crystal; symmetry; case; theory; remark; calculated E_gap [eV]; experiment
V3Au2; I4/mmm; -; HSE; -; 0.00; -
CuGeF6; P-1; -1% biaxial strain in the (001) plane; PBEsol+DMFT; -; 6.60; -
B2PAs; #115; -; rMS-RPBEl; -; 1.30; -
ordered MgGe2S1.5Se1.5; #8; -; GW (G0W0 from r2SCAN); -; 1.11; -
Zr3WSi2; #42; -; HSE; -; 0.00; -
La4PdAg3; #123; -; HSE; -; 0.00; -
half-Heusler TaIrSn; -; -; evGW0@r2SCAN; -; 1.32; optical gap 2.4 eV (diffuse reflectance)
Cs4TlBr5; I4; -; HSE; -; 4.85; -
GeTiO4; Cc; -; HSE; -; 6.22; -
Mn2GaSi; P4/mmm; -; r²SCAN; -; 0.00; -
Mg2C3 (magnesium sesquicarbide); #12; -; LDA; -; 1.55; -
HfZr2PbO8; #121; under an applied pressure of 10 GPa; HSE; -; 3.71; -
ScInZnSe3; #63; (010) plane strained biaxially by -1%; r2SCANh; -; 1.89; -
KMnS2; #119; -; PBEsol+DMFT; not the ground state; 0.00; -
NbCo2Zn; Fm-3m; -1.2% biaxial strain in the (001) plane; LDA; -; 0.00; -
Nb3Mo; C2/m; -; HSE; -; 0.00; -
Zr2VIn3; #166; -; GGA-PBEsol; -; 0.00; -
SrCa2Cu; #99; with the lattice vectors of SrCa2Au; HSEsol; -; 0.00; -
Cs5F4Cl; #12; -; HSE; -; 6.46; -
Ba2HgO3; #166; -; r²SCAN; -; 2.56; -
Sn2CP4; #41; -; HISS; -; 0.79; -
CaMgAu2Al; #119; -; HSE; -; 0.00; -
Sn3Ge4C; #156; -; HSE03; -; 0.00; -
RbTaF6 (rubidium hexafluorotantalate); #225; -1% [001] uniaxial strain; SG4; -; 6.55; -